Calculated properties

compound	symmetry	case	method	result	lab value
CoZnSn2O6	R3	-	DFT (PBEsol)	B0 168 GPa	-
A15 trichromium silicide	-	(111)-plane biaxial strain: -3%	PET-OMAD-S (machine-learned potential)	elastic strain energy 32.63 meV/atom; average in-plane normal stress (+ tensile, − compressive) -16.79 GPa	-
zincblende boron phosphide	F-43m	-	evGW0@PBEsol	theoretical lowest direct bandgap 4.445 eV	BP (F-43m): smallest direct gap 4.25 eV (film, photo- and electroreflectance)
ZrNi4Ag	F-43m	(001)-plane biaxial strain: -1.2%	DFT (r2SCAN)	ρ_calc 9.377 g/cm3; mean nearest-neighbor separation 2.497 Å; shortest Ni nearest-neighbour distance 2.355 Å; longest Ni–X distance (X = first-shell neighbor) 2.407 Å; εzz (z normal to the (001) plane) 1.139 %	-
zincblende beryllia	-	(001)-plane biaxial strain: +1.5%	DFT (r2SCAN)	elastic strain energy 3.263 meV/atom; average in-plane normal stress (+ tensile, − compressive) 5.348 GPa	-
PdAuSn	I4mm	on the lattice of AgAuSn	DFT (PBEsol)	mean nearest-neighbor separation 2.825 Å; ⟨d⟩ from the Pd site to its 10 NNs 2.938 Å	-
TiV2CN2	P-3m1	lattice parameters set to TiNb2CN2 values	DFT (PBEsol)	electronic density of states near the Fermi level (within about 0.2 eV) 0.765 states/eV per atom; isotropically averaged Drude plasma energy 4.986 eV; unscreened plasma energy in the basal plane 5.153 eV; ωp ∥ c 4.636 eV; directionally averaged resistivity–mean free path product 7.281 10⁻¹⁶ Ω m²; (ρλ)_ab 6.964 10⁻¹⁶ Ω m²	-
Ca3Al4Zn2	P-62m	-	DFT (PBEsol)	resistivity ρ at 300 K 24.1 micro-ohm cm	-
MoAuZn	P4mm	-	hybrid DFT (HSE06)	theoretical bandgap energy 0.00 eV	-
Pb4S6SeTe	R3m	-	DFT (r2SCAN)	formation enthalpy -0.24 eV atom⁻¹	-
TiPd6In	P4/mmm	-	HISS	electronic density of states near the Fermi level (within about 0.2 eV) 0.161 states/eV per atom	-
Rb2K2Au4Se3S	Imm2	-	DFT (LDA)	theoretical bandgap energy 1.64 eV	-
HfNbMo3	R3m	-	MACE-MPA-0 (machine-learned potential)	lowest zone-center optical phonon frequency (negative if imaginary) 152.7 cm-1	-
moissanite-6H (silicon carbide)	-	(0001)-plane biaxial strain: +0.8%	WC	volume per atom 10.5 Å3/atom	unstrained SiC (6-layer polytype, P63mc): volume 10.36 Å³/atom (diffraction)
RbMgN3O6	R3	-	r²SCAN+D3(BJ)-ATM	volume per atom 12.4 Å3/atom	-
TiNb2N3	P63/mmc	-	DFT (PBEsol)	B0 324 GPa	-